r²SCAN, of the electrons alone, at long wavelengths predicts that orthorhombic CaTiO3 (Pnma) has a birefringence Δn of 0.014 and an optical refractive index of 2.375. Measurements on it find a size of the birefringence of 0.017 (perovskite, at 589 nm) and a refractive index of 2.3 (perovskite, orthorhombic, single crystal, at 589 nm, mean refractive index).
r²SCAN+rVV10 predicts that orthorhombic GaSbS (Pbam) has a formation enthalpy of -0.48 eV per atom.
r²SCAN, quasi-harmonic to first order gives CsCl-type MgDy a mean linear thermal expansion coefficient at room temperature from r2SCAN of 12.6 10⁻⁶/K, a mean linear CTE (300–1000 K, r2SCAN) of 13.2 10⁻⁶/K, a Grüneisen γ (300 K, r²SCAN) of 1.08 and a r2SCAN thermal pressure coefficient at room temperature of 1.62 MPa/K.
r²SCAN, from the optical spectrum gives La4IrO7 (C2/m) a plasma frequency of the Drude term of 2.04 eV.
r²SCAN+U predicts that orthorhombic Fe2K3O4 (Fdd2) has an atomic volume of 15.9 Å3/atom. When Fe2K3O4 (Fddd) is measured, the volume is 16.22 Å³/atom (diffraction).
r²SCAN+rVV10 predicts that trigonal Ca5Li2Si4S8 (P-3m1) has a magnetization M of 0.00 μ_B/atom.
r2SCAN gives the (02-21) rhombohedral Zn9Cu14Si3 surface (R3m) a surface energy σ of 1.36 J/m^2.
r2SCAN gives monoclinic SnIn2ScNi2O8 (C2/m) an incompressibility of 161 GPa.
Meep, on r²SCAN+rVV10 predicts that cubic AlLa3O (Pm-3m) has an image contrast of the mask's dense lines of 93.8 % and a mask-induced best-focus difference between two pitches of 13.9 nm.
anisotropic Eliashberg theory in r²SCAN predicts that tetragonal Cu4LaP3 (P4/nmm) has a superconducting transition temperature from anisotropic Eliashberg theory in r2SCAN, including any correction for spin-orbit coupling of 0.0 K.
Meep, on r²SCAN predicts that YScSbSe (R3m) (gap: HSE06, wavelength: 193, period: 100, width: 30, height: 150) has an extinction ratio of the wire grid at 193 nm of 22.3 dB and a 193 nm transmittance as a wire-grid polarizer of 29 %.
r2SCAN predicts that Li2La2Y4Ga (I4/mmm) has a formation enthalpy of -0.10 eV per atom.
r2SCAN gives sodalite-type Mg4P6N12S a magnetization M of 0.00 μ_B/atom.
r2SCAN gives tetragonal GaBP2 (I-42d) a formation enthalpy of -0.37 eV per atom.
r²SCAN+rVV10 gives monoclinic NbSnO4 (Cm) an atomic volume of 13.1 Å3/atom.
r2SCAN gives monoclinic Fe2BaN2 (C2/c) a calculated minimum direct band gap of 0.16 eV.
Boltzmann equation in PET-MAD, on a structure that the potential relaxed and DFT didn't gives monoclinic HgCuLaSrO4 (P2/m) (temperature: 300, grain: 50) an average lattice thermal conductivity at room temperature for a grain size of 50 nm (BTE, machine-learning potential) of 3.52 W/(m·K).
r²SCAN+rVV10 gives HgIn2S4 (Fd-3m) a density of 5.74 g/cm^3, an energy relative to competing phases of -32 meV per atom and an E_coh of 3.27 eV per atom. When it is measured, the density is 5.815 g/cm³ (spinel, X-ray density).
r²SCAN+rVV10 predicts that monoclinic Cs3KNa2Y2O2F10 (C2/c) has a density of 4.04 g/cm^3, an energy relative to competing phases of 42 meV per atom and an E_coh of 4.74 eV per atom.
r2SCAN gives cubic tantalum monoboride (TaB) (Fm-3m) (non-spin-polarized) a formation enthalpy of -0.73 eV per atom.
r2SCAN gives NiBe2Al4 (Cmcm) a logarithmic average phonon frequency ω_log in r2SCAN of 24.5 meV, a clean-limit London penetration depth (r2SCAN) of 44 nm, an intrinsic coherence length ξ0 from r²SCAN of 1166 nm and a λep⟨(ħω)²⟩ with the r²SCAN functional of 454 meV².
Boltzmann equation in the hybrid HSE06 predicts that orthorhombic TiLa2O5 has a wave-like tunneling fraction of κL at room temperature from the Boltzmann transport equation with HSE06 of 18.06 %, a lattice thermal conductivity anisotropy ratio κ_max/κ_min at room temperature (BTE, HSE06) of 2.64, a smallest eigenvalue of the HSE06 κl tensor at room temperature of 2.00 W/(m·K), an average phonon linewidth-to-frequency ratio at room temperature from the Boltzmann transport equation with HSE06 of 4.05 % and an average lattice thermal conductivity at room temperature from the Boltzmann transport equation (HSE06) of 3.18 W/(m·K).
HSE06+D3 predicts that cyclodecasulfur (S) (C2/c) has a magnetization M of 0.00 μ_B/atom.
r²SCAN+rVV10 gives orthorhombic InK2RbAs2 (Ibam) a formation enthalpy of -0.58 eV per atom.